Computed values

| crystal | symmetry | case | observed | method | remark | conduction band minimum below the vacuum level [eV] |
|---|---|---|---|---|---|---|
| BiTiTaO6(10-10) | P-31c, No. 163 | terminated by Ti (out of TiTa), with half a layer of O, half a layer of O, Ta (out of TiTa) and Bi2O4 beneath, from the bulk band edges | - | r2SCAN meta-GGA | - | 3.40 |
| LiYSiO4 | P21/c | (12-1) surface, ending in O over O and 2 O, from the bulk band edges | - | r2SCAN meta-GGA | - | 1.65 |
| Ba2Cu(BO3)2(31-1) | C2/m, No. 12 | O-terminated, with B beneath, from the bulk band edges | - | HSE06 hybrid DFT | - | 2.29 |
| Ag2O3(111) | Fdd2, No. 43 | O-terminated, with AgO beneath, from the bulk band edges | - | HSE06 hybrid DFT | - | 6.16 |
| Cu2NiSiO5(001) | C2/m, No. 12 | Cu-terminated, with 2 O beneath, from the bulk band edges | - | HSE06 hybrid DFT | - | 3.18 |
| Ge4Se3S | Pmn21 | (010) surface, ending in Ge2SeS over Ge2Se2, from the bulk band edges | - | r2SCAN meta-GGA | - | 3.60 |
| B1 CaTe(210) | - | CaTe-terminated, with CaTe beneath, from the bulk band edges | CaTe (Fm-3m): electron affinity 3.53 eV (temperature dependence of conductivity and thermionic emission) | r2SCAN+rVV10 | - | 2.92 |
| CaCoTe2O8 | Cmmm | (010) surface, ending in 2 O over CaCoTe2O4, from the bulk band edges | - | HSE06 hybrid DFT | - | 5.43 |
| InAl3As4(110) | P-43m, No. 215 | InAlAs2-terminated, with As beneath, from the bulk band edges | - | HSE06 hybrid DFT | - | 3.44 |
| Cs3AlAs2(001) | P2_1/c, No. 14 | Cs-terminated, with Cs and As beneath, from the bulk band edges | - | r2SCAN+rVV10 | - | 0.87 |
| AgCoF5(110) | C2/c, No. 15 | terminated by half a layer of F, with F and F beneath, from the bulk band edges | - | r2SCAN+U | - | 8.39 |
| Pb6CdTeO10(110) | C222_1, No. 20 | Pb-terminated, with half a layer of Pb2O2 and O beneath, from the bulk band edges | - | r2SCAN meta-GGA | - | 2.66 |
| CdAl4As4Se(01-120) | R3m, No. 160 | Se-terminated, with CdAl4As4 beneath, from the bulk band edges | - | HSE06 hybrid DFT | - | 3.69 |
| C4H7N8NaO3(10-1) | P-1, No. 2 | terminated by 2 N, with Na beneath, from the bulk band edges | - | r2SCAN+rVV10 | - | 2.86 |
| CuInS2(110) | Pna2_1, No. 33 | CuS-terminated, with S beneath, from the bulk band edges | CuInS2 (chalcopyrite, I-42d): electron affinity 4.04 eV | r2SCAN meta-GGA | - | 5.13 |
| BeSe(10-10) | P6_3/mmc, No. 194 | Se-terminated, with 2 Be beneath, from the bulk band edges | - | HSE06 hybrid DFT | - | 4.92 |
| RhSi3P3(101) | P2_1, No. 4 | Si-terminated, with 2 P beneath, from the bulk band edges | - | HSE06 hybrid DFT | - | 3.91 |
| Sm2O2Se | P-3m1 | (0001) surface, ending in O over Sm, from the bulk band edges | - | r2SCAN meta-GGA | 4f levels left out | 2.21 |
| Na3GaB4O9 | P21/m | (001) surface, ending in GaO over 2 O, from the bulk band edges | - | HSE06 hybrid DFT | - | 1.30 |
| LaAgZnAs2(10-12) | P3m1, No. 156 | As-terminated, with Ag beneath, from the bulk band edges | - | r2SCAN meta-GGA | - | 3.42 |
| Ga4GeSb2Te(110) | I-42m, No. 121 | terminated by half a layer of Sb, with Ga beneath, from the bulk band edges | - | HSE06 hybrid DFT | - | 4.32 |
| LiSbF6(01-12) | R-3, No. 148 | F-terminated, with 2 F beneath, from the bulk band edges | - | r2SCAN meta-GGA | - | 4.96 |
| Ba3Cu2O5(114) | Immm, No. 71 | Cu-terminated, with BaO beneath, from the bulk band edges | - | r2SCAN meta-GGA | - | 2.97 |
| ScAlO3 perovskite(001) | - | O-terminated, with 2 O and Sc beneath, from the bulk band edges | - | HSE06 hybrid DFT | - | 0.78 |
| C10H8CoN6O4S2(100) | P-1, No. 2 | H-terminated, with CO (out of CH2O) and H beneath, from the bulk band edges | - | r2SCAN+rVV10 | - | 3.64 |
| Bi2GeTe4(0001) | R-3m, No. 166 | Te-terminated, with Bi beneath, from the bulk band edges | - | HSE06 hybrid DFT | - | 4.17 |
| Sr2ScNbO6 | P21/c | (001) surface, ending in Sr2O2 over 2 O, from the bulk band edges | - | HSE06 hybrid DFT | - | 0.42 |
| FeSnF4 | P-1 | (101) surface, ending in half a plane of Fe over F, from the bulk band edges | - | r2SCAN+U | - | 2.48 |
| Sr2V2O7(001) | P-1, No. 2 | O-terminated, with O and SrO beneath, from the bulk band edges | - | HSE06 hybrid DFT | - | 2.90 |
| BaCu2S2(210) | Pnma, No. 62 | Cu-terminated, with Cu and Ba beneath, from the bulk band edges | - | r2SCAN meta-GGA | - | 2.36 |
| Cu2O(001) | I4_1/amd, No. 141 | Cu-terminated, with O beneath, from the bulk band edges | Cu2O (Pn-3m): electron affinity 3.1 eV (approximate value) | HSE06 hybrid DFT | - | 4.28 |
| Li2ZnSiO4(010) | P2_1/c, No. 14 | LiZnO2-terminated, with SiO beneath, from the bulk band edges | - | r2SCAN meta-GGA | - | 2.19 |